Calculated properties

Q: What does hybrid DFT (HSE06) give for Ga3PSb2 in I-4m2?
A: The calculated band gap is 0.86 eV.

Q: What does DFT (PBEsol) give for strontium zinc oxide (Sr2ZnO3) in Pnma (+1% isotropic strain within the (100) plane) (remark: without LO-TO splitting)?
A: The top optical phonon is 522 cm⁻¹.

Q: What does MACE-MPA-0 (machine-learned potential) give for molybdenum vanadium ruthenium carbide (MoVRuC) in P-3m1?
A: The volume is 12.2 Å³ per atom.

Q: What does hybrid DFT (HSE06) give for hafnium molybdenum silicide (HfMoSi) in Fmmm?
A: The density of states within about 0.2 eV of the Fermi level is 0.519 states/eV per atom.

Q: What does PET-MAD-S 1.6 (machine-learned potential) give for the Ta-Mo compound TaMo5 in C2/m (remark: without LO-TO splitting)?
A: The top optical phonon is 221 cm⁻¹.

Q: What does DFT (r2SCAN) give for La3P2S in Immm (remark: without LO-TO splitting)?
A: The top optical phonon is 262 cm⁻¹.

Task: estimate the hybrid DFT (HSE06) result for the Zr-W-Pt compound Zr6WPt in I4/mmm (uniaxial strain ε = -2.4% along [110]) (remark: without LO-TO splitting).
Answer: top optical phonon 209 cm⁻¹

Q: What does hybrid DFT (HSE06) give for CaCuGaAl2 in I4mm (remark: without LO-TO splitting)?
A: The top optical phonon is 279 cm⁻¹.

Q: What does DFT-LDA give for ordered PdSe1.75S0.25 in P3m1?
A: The density of states within about 0.4 eV of the Fermi level is 0.400 states/eV per atom.

Q: What does PET-MAD-S 1.6 (machine-learned potential) give for the Ti-Pd compound TiPd2 in Fmmm?
A: The highest zone-centre vibration of the computed cell is 265.7 cm⁻¹.

Q: What does HSE12s give for lanthanum iron aluminum carbide (La2Fe2Al2C) in C2/m?
A: The density of states within about 0.2 eV of the Fermi level is 0.287 states/eV per atom, the shear modulus (Hill average) is 46.38 GPa, the Young's modulus (Hill average) is 115.0 GPa, the Poisson's ratio (Hill average) is 0.240, the longitudinal speed of sound in a polycrystal is 4.893 km/s and the transverse speed of sound in a polycrystal is 2.862 km/s.

Q: What does vdW-DF2 give for MgCdZn2Se2S2 in C2?
A: The mean electron mass is 0.12 electron masses.

Task: estimate the PET-MAD-S 1.6+D3(BJ) (machine-learned potential) result for ZnPInS4 in Imma.
Answer: shear modulus (Hill average) 31.60 GPa, Young's modulus (Hill average) 83.47 GPa, Poisson's ratio (Hill average) 0.321, longitudinal speed of sound in a polycrystal 5.425 km/s, transverse speed of sound in a polycrystal 2.788 km/s and elastic Debye temperature 343.6 K

Q: What does BLYP give for the Ba-Pt-Zn-Sn compound BaPtZn2Sn in I4mm?
A: The density of states within about 0.2 eV of the Fermi level is 0.503 states/eV per atom.

Task: estimate the hybrid DFT (HSE06) result for CsBiSTe in R3m.
Answer: energy of formation -0.72 eV per atom

Task: estimate the DFT (r2SCAN) result for GaAlB2N4 in Amm2.
Answer: longest distance from Ga to its first shell of neighbours 1.889 Å

Q: What does hybrid DFT (HSE06) give for the Fe-Pd-Zn compound Fe2Pd3Zn in P4/mmm?
A: The energy of formation is -0.48 eV per atom.

Q: What does r²SCAN+rVV10 give for magnesium cadmium zinc oxide (Mg3Cd2ZnO6) in Amm2 (remark: without LO-TO splitting)?
A: The top optical phonon is 595 cm⁻¹.

Task: estimate the DFT (r2SCAN) result for cesium gold sulfide (CsAuS2) in P4/mbm.
Answer: lowest optical phonon at the zone centre (negative if imaginary) 24.89 cm⁻¹, mean lattice thermal conductivity at 300 K 4.540 W/(m K), lattice thermal conductivity across the c axis at 300 K 1.077 W/(m K), lattice thermal conductivity along the c axis at 300 K 11.47 W/(m K) and mean lattice thermal conductivity at 300 K with a single isotope of each element 4.565 W/(m K)

Q: What does DFT (PBEsol) give for Y3PtZn3Si2 in P-62m?
A: The volume is 18.6 Å³ per atom.

Task: estimate the DFT-LDA result for Si6C3Sn2Ge in Fmm2.
Answer: energy of formation 0.42 eV per atom

Q: What does DFT (r2SCAN) give for the Mg-Sc-Pt compound Mg2ScPt3 in P4/mmm?
A: The lowest optical phonon at the zone centre (negative if imaginary) is 82.12 cm⁻¹.

Task: estimate the MS2 result for KCO3 in R-3c.
Answer: calculated band gap 0.00 eV

Q: What does DFT (PBEsol) give for TiCu2Al in Fm-3m?
A: The volume is 13.2 Å³ per atom.
As measured, it has a volume of 13.66 Å³/atom (diffraction).

Task: estimate the hybrid DFT (HSE06) result for Mg3ZnIn2 in P4/mmm.
Answer: energy of formation -0.09 eV per atom

Q: What does HISS give for YTi2N3 in P-3m1?
A: The volume is 10.7 Å³ per atom.

Task: estimate the DFT (r2SCAN) result for cadmium selenide (CdSe) in I4/m.
Answer: volume 34.3 Å³ per atom
As measured, CdSe (P63mc) has a volume of 28.05 Å³/atom (diffraction).

Q: What does DFT (PBEsol) give for nickel zinc arsenide (NiZnAs) in P4/nmm?
A: The energy of formation is -0.25 eV per atom.

Task: estimate the DFT (r2SCAN) result for the Ru-Ni-Au compound Ru4NiAu in P4/mmm.
Answer: lowest optical phonon at the zone centre (negative if imaginary) 77.01 cm⁻¹

Task: estimate the DFT (PBEsol) result for hafnium aluminum boride (Hf3Al2B4) in R32 (+1.6% strain along [1-100], no Poisson relaxation) (remark: without LO-TO splitting).
Answer: top optical phonon 736 cm⁻¹

Task: estimate the HSE12s result for gallium antimonide (GaSb) in R-3m (uniaxial strain ε = +1% along [0001]).
Answer: calculated smallest direct gap 0.674 eV
Experiment gives unstrained GaSb (zinc blende, F-43m) a band gap of 0.72 eV (300 K, optical absorption).

Task: estimate the DFT (r2SCAN) result for Pb2Hg2Se3Te in R3m (remark: without LO-TO splitting).
Answer: top optical phonon 166 cm⁻¹